Calculated properties

Crystal & Symmetry & Case & Method & Remark & Result & experiment \\
\hline
marrite (PbAgAsS$_{3}$) & - & - & HISS+SOC & - & calculated E$_{g}$ 2.09 eV & - \\
w-AlN & - & - & BLYP & - & average volume per atom 10.8 Å3/atom & volume 10.43 Å³/atom (diffraction) \\
Ti2PtAl3 & Cmmm & - & r2SCAN & - & a-axis length 3.810 angstrom; cell parameter along the b axis 12.05 angstrom; unit-cell parameter c 4.010 angstrom & - \\
hexagonal In$_{4}$Mg$_{6}$Ca & #187 & neutral indium vacancy (6-fold site), 33 atoms per supercell, pure elements as reference & PET-OMat-S (machine-learned potential) & - & formation enthalpy 0.87 eV & - \\
monoclinic Y$_{6}$Te$_{3}$Se$_{2}$ & #12 & - & r²SCAN+SOC & - & electronic density of states near the Fermi level (within about 0.4 eV) 0.571 states/eV per atom & - \\
ZrTiAs2Te2 & Imm2 & neutral Zr-on-Ti antisite, 30-atom cell & r2SCAN & - & average nearest-neighbor outward relaxation at the defect site 0.055 angstrom; greatest distance moved by any host atom 0.078 angstrom & - \\
tetragonal Sn$_{4}$AgIr$_{3}$Sr$_{2}$ & #115 & copper substituting for silver, site fraction 1/4 & BEEF-vdW & doubtful: it includes the strain energy of another functional's geometry & substitution energy -0.16 eV & - \\
hexagonal SnCa$_{3}$ & #176 & (10$\bar{1}$0) surface plane, 12.4 Å thick film & HSEsol & - & vacuum work function 2.64 eV & - \\
rhombohedral Mo$_{4}$W$_{8}$V & #166 & (0001) surface plane, 11.7 Å thick film & HSE06 & - & calculated E$_{g}$ 0.00 eV & - \\
triclinic Sc$_{5}$O$_{2}$ & #2 & neutral scandium vacancy (site 3 of 3), 28 atoms per supercell & LDA & - & electronic density of states near the Fermi level (within about 0.4 eV) 1.080 states/eV per atom & - \\
monoclinic Ba$_{2}$SbSnP & #11 & (100) surface plane, 22.1 Å thick film & PBEsol & - & electron affinity χ 2.87 eV & - \\
monoclinic W$_{2}$YLiO$_{8}$ & #13 & neutral lithium vacancy, 48 atoms per supercell & PBEsol & - & total spin magnetic moment of the cell 0.999 Bohr magnetons; highest spin moment of any atom 0.143 Bohr magnetons & - \\
rhombohedral KClF$_{2}$ & #166 & selenium substituting for chlorine, site fraction 1/8 & r2SCAN & - & substitution energy 0.54 eV & - \\
hexagonal AuAgNa$_{2}$Te$_{2}$ & #187 & - & PBEsol & - & formation enthalpy -0.49 eV/atom & - \\
Ba3MgO & Pm-3m & Sn substituting for Mg, 1 in 8 & LDA & - & electronic density of states near the Fermi level (within about 0.4 eV) 0.838 states/eV per atom & - \\
D022 Al$_{3}$Ta & - & zirconium substituting for tantalum, site fraction 1/9 & v2-sregTM & - & electronic density of states near the Fermi level (within about 0.4 eV) 0.202 states/eV per atom & - \\